First-principles data

tetragonal BiOCl, +1% [001] uniaxial strain by PBE+D3(BJ) → cell volume per atom 19 Å³ per atom; vs experiment: unstrained BiOCl (P4/nmm): volume 18.52 Å³/atom (diffraction)
Li$_{2}$BiNbO$_{6}$ (Fm$\bar{3}$m, No. 225) by revTPSS → cell volume per atom 13 Å³ per atom
cubic PbZrO$_{3}$ (Pm$\bar{3}$m, No. 221) by PBEsol → cell volume per atom 14 Å³ per atom; vs experiment: PbZrO3 (Pbam): volume 14.25 Å³/atom (300 K, diffraction)
Pt3IrAl4 (R3), +1% uniaxial strain along [0001] by PBEsol → cell volume per atom 14 Å³ per atom
KLaHf$_{2}$Se$_{6}$ (P4/mmm, No. 123) by MACE-MPA-0 (machine-learned potential) → cell volume per atom 28 Å³ per atom
CoZn (P-6m2), +2.25% biaxial strain in the (0001) plane by CHGNet 0.3.0 (machine-learned potential) (remark: without LO-TO splitting) → top zone-centre optical mode 264 cm⁻¹
CaMg2AsBi (P3m1) by PBEsol → lattice parameter a 4.533 Å, c lattice constant 7.338 Å, ρ$_{calc}$ 4.737 g cm⁻³, nearest-neighbor distance averaged over all atoms 2.816 Å
Ru$_{2}$Co$_{3}$Si$_{10}$ (I4/mmm, No. 139) by PBE → cell volume per atom 14 Å³ per atom
CoIr$_{2}$NiSi$_{4}$ (Pm, No. 6) by MACE-MPA-0 (machine-learned potential) → formation enthalpy -0.6 eV/atom
CuCoPtNi (Pmmm, No. 47) by PBEsol → cell volume per atom 12 Å³ per atom
wurtzite CdSe by r2SCAN → conduction-band effective mass 0.10 m_e; vs experiment: electron mass 0.13 m_e (at Γ)
Sr$_{2}$WO$_{5}$ (Pnma, No. 62) by PBE → cell volume per atom 14 Å³ per atom
ZnSiN2 (R3m), +1.6% biaxial strain in the (0001) plane by PET-OMAD-S (machine-learned potential) (remark: without LO-TO splitting) → top zone-centre optical mode 990 cm⁻¹
ZrSnS$_{3}$Se (P3m1, No. 156), under biaxial strain of -2.4% in the (0001) plane by MACE-MPA-0+D3(BJ) (machine-learned potential) → cell volume per atom 22 Å³ per atom
AlBPSb (R3m, No. 160), in the unit cell of GaBPSb by PBE → nearest-neighbor distance averaged over all atoms 2.157 Å, mean Al-site bond distance (CN = 3) 2.354 Å
WMo$_{3}$Te$_{8}$ (Pm, No. 6), under biaxial strain of +1% in the (001) plane by PBE+D3(BJ) → density of states N(E) averaged over approximately E$_{F}$ ± 0.4 eV 0.358 states/eV per atom, E(ε) − E(0) 2.082 meV/atom, avg. in-plane stress (+ = tension) 1.484 GPa
cubic perovskite SrSnO$_{3}$ by PET-MAD-S 1.6+D3(BJ) (machine-learned potential) → cell volume per atom 13 Å³ per atom; vs experiment: SrSnO3 (Pnma): volume 13.13 Å³/atom (diffraction)
Na2BaMgP2O8 (P-3) by PET-MAD-S 1.6 (machine-learned potential) → cell volume per atom 12 Å³ per atom; vs experiment: volume 12.17 Å³/atom (diffraction)
Ru$_{3}$Co (Pmm2, No. 25), in the unit cell of Ru$_{3}$Ir by LDA → density of states N(E) averaged over approximately E$_{F}$ ± 0.2 eV 1.151 states/eV per atom, spin polarization P close to the Fermi level 2.45 %, largest local magnetic moment (spin contribution) 0.258 μB
Cd$_{2}$Zn$_{2}$S$_{3}$Se (P3m1, No. 156) by MACE-MPA-0 (machine-learned potential) → formation enthalpy -0.7 eV/atom
HfZrN$_{2}$ (P4/nmm, No. 129), [100]–[001] shear strain: +1.2% by MACE-MPA-0 (machine-learned potential) → E(ε) − E(0) 0.555 meV/atom, tangential stress 1.238 GPa
Mg3VO4 (Pm-3m) by vdW-DF-C09 → net spin moment 0.0 μB per atom
Mg2ZnCl6 (C2/m) by GLLB-SC → conduction-band effective mass 0.71 m_e
WMoGe2Si2 (C2/m), +0.75% biaxial strain in the (010) plane by PET-OMAD-S (machine-learned potential) → E(ε) − E(0) 2.093 meV/atom, avg. in-plane stress (+ = tension) 3.108 GPa
Y2C2N4O (C2/c), +1% biaxial strain in the (001) plane, other dimensions held by HSE06@PBE → calculated min. direct gap 4.976 eV
In$_{2}$GaAlS$_{6}$ (R3, No. 146) by SevenNet-l3i5 (machine-learned potential) → cell volume per atom 20 Å³ per atom
AlSb (F-43m), at 3 GPa by PBEsol → cell volume per atom 28 Å³ per atom; vs experiment: AlSb (F-43m) at ambient pressure: volume 28.86 Å³/atom (diffraction)
Cd$_{4}$ZnTe$_{5}$ (Imm2, No. 44), under biaxial strain of -3% in the (001) plane, other dimensions fixed by GLLB-SC → calculated min. direct gap 1.570 eV; vs experiment: unstrained Cd4ZnTe5 (alloy, F-43m): band gap 1.57 eV (300 K, optical transmission cut-on)
Sn$_{2}$CGe (R3m, No. 160) by PBE → density of states N(E) averaged over approximately E$_{F}$ ± 0.2 eV 0.190 states/eV per atom, ⟨v$_{F}$⟩ 4.500 10⁵ m/s
Fe$_{2}$GaN (P2$_{1}$, No. 4) by PBEsol → calculated E$_{gap}$ 0.0 eV
Cd$_{7}$ZnS$_{8}$ (P3m1, No. 156) by PBEsol → cell volume per atom 24 Å³ per atom
SiSnO$_{4}$ (Cmmm, No. 65) by PET-MAD-S 1.6 (machine-learned potential) → cell volume per atom 10 Å³ per atom